Experiment gives Bi2GeO5 (Cmc21) a volume of 14.46 Å³/atom (diffraction). According to r²SCAN, Bi2GeO5 (space group Cmc21) has a mean atomic volume of 14.7 A^3/atom.
According to r²SCAN, MgIrPt₆ (space group No. 225) has a mean atomic volume of 15.0 A^3/atom.
Measurements on K2SO4 (Pnma) find a volume of 15.50 Å³/atom (diffraction). At the r²SCAN level, β-sulfate of potash shows a mean atomic volume of 15.3 A^3/atom.
When Na2O (Fm-3m) is measured, the volume is 14.25 Å³/atom (diffraction). According to r²SCAN, Na2O (space group Fm-3m) has a mean atomic volume of 13.7 A^3/atom.